First-principles data

PBEsol gives InGaNSb (R3m) a theoretical VBM–CBM gap of 0.00 eV.

PBE gives AuAlAsI (R3m) (-0.8% biaxial strain in the (0001) plane) a lattice parameter a of 4.147 angstrom, a c of 22.66 angstrom, a density of 6.282 g/cm³, a mean nearest-neighbor separation of 2.503 angstrom, a shortest Au nearest-neighbour distance of 2.416 angstrom and a largest Au–ligand distance in the first coordination shell of 2.416 angstrom.

PW91 predicts that PtNiCu4Ga4 (P4mm) has a mean atomic volume of 13.8 Å3/atom.

SevenNet-0 (machine-learned potential) predicts that LaYO3 (C2/m) has a mean atomic volume of 15.3 Å3/atom.

PBE predicts that SnGe₇Si₄ (Cm) (under biaxial strain of -0.75% in the (010) plane) has an E_strain of 1.365 meV per atom and a mean in-plane stress σ∥ (positive = tensile) of -1.189 GPa.

MACE-MPA-0 (machine-learned potential) gives ReNiGe (F-43m) an E_form of 0.45 eV atom⁻¹.

PET-OMat-S+D3(BJ) (machine-learned potential) predicts that hexagonal delafossite ScCuO₂ (under biaxial strain of +1.2% in the (10-10) plane) has an E_strain of 3.661 meV per atom and a mean in-plane stress σ∥ (positive = tensile) of 3.791 GPa.

PBE predicts that Y3LuO6 (R3) (+3.6% biaxial strain in the (0001) plane) has a lattice parameter a of 5.971 angstrom, a c of 14.64 angstrom, a density of 5.928 g/cm³, a mean nearest-neighbor separation of 2.278 angstrom, a shortest Y nearest-neighbour distance of 2.285 angstrom and a largest Y–ligand distance in the first coordination shell of 2.382 angstrom.

PBEsol gives In₂TeS (R-3m) a mean atomic volume of 25.4 Å3/atom.

r²SCAN predicts that cadmium indium aluminum oxide (CdInAlO₄) (R3m) (remark: doubtful: it includes the strain energy of another functional's geometry) has an E_form of -2.15 eV atom⁻¹.

MS2 gives tungsten molybdenum nitride (W₅MoN₆) (P-6m2) (under 20 GPa pressure) a density of states within about 0.4 eV of the Fermi energy of 0.476 states/eV per atom.

PBE predicts that an ultrathin sheet of platinum disulphide has a lowest Γ-point phonon frequency excluding acoustic modes (imaginary reported as negative) of 291.0 cm-1.

Experimentally, SiO2 (P3221) has a volume of 12.58 Å³/atom (298 K, diffraction). non-SCC DFTB (tight binding) gives silicon(IV) oxide (P6₃22) a mean atomic volume of 14.7 Å3/atom.

GW (G0W0@PBE) predicts that ScInAlN3 (P3m1) (+2% biaxial strain in the (0001) plane) has a theoretical smallest direct gap of 3.147 eV.

As measured, unstrained NaCuO (I4/mmm) has a volume of 15.27 Å³/atom (diffraction). CHGNet 0.3.0+D3(BJ) (machine-learned potential) predicts that sodium copper oxide (NaCuO) (I4/mmm) (+3% uniaxial deformation along [100]) has a mean atomic volume of 14.8 Å3/atom.

PBE gives Li2TaNbO6 (R-3) (+1.5% uniaxial strain along [0001]) a mean atomic volume of 10.9 Å3/atom.

PBE gives PbSi5N8 (I-4) a mean atomic volume of 10.9 Å3/atom.

Experimentally, CdTe (F-43m) has a volume of 34.01 Å³/atom (diffraction). r²SCAN predicts that rock-salt CdTe (Fm-3m) has a mean atomic volume of 28.2 Å3/atom.

PET-OMat-S (machine-learned potential) gives the Mn-Co-Pt-Ni compound MnCoPtNi (Pmm2) (remark: without LO-TO splitting) a maximum zone-center phonon frequency (no LO-TO splitting) of 232 cm-1.

rev-vdW-DF2 gives Cr₂PtSe₂Te₄ (P3m1) (under biaxial strain of +3% in the (0001) plane) a lattice parameter a of 3.963 angstrom, a c of 16.14 angstrom, a density of 7.317 g/cm³, a mean nearest-neighbor separation of 2.647 angstrom, a shortest Te nearest-neighbour distance of 2.689 angstrom and a largest Te–ligand distance in the first coordination shell of 2.745 angstrom.

MACE-MPA-0 (machine-learned potential) gives ruthenium platinum nickel germanide (RuPtNi₂Ge₄) (Pm) (under biaxial strain of +1.2% in the (001) plane) an E_strain of 2.427 meV per atom and a mean in-plane stress σ∥ (positive = tensile) of 2.137 GPa.

PET-MAD-S 1.6 (machine-learned potential) predicts that copper monochloride (I4₁/amd) (+2.4% [100] uniaxial strain, lateral dimensions fixed) has an E_strain of 1.207 meV per atom and a stress along the uniaxial loading direction (positive for tension) of 0.738 GPa.

PBE predicts that CdCu₃S₃Se (Amm2) has a B0 of 67 GPa.

In experiments on MgZnO2 (alloy, P63mc), the band gap is 4.5 eV (film). PBE+D3 gives magnesium zinc oxide (MgZnO₂) (P3m1) ((0001)-plane biaxial strain: +1.5%, cell clamped out of plane) a theoretical smallest direct gap of 1.704 eV.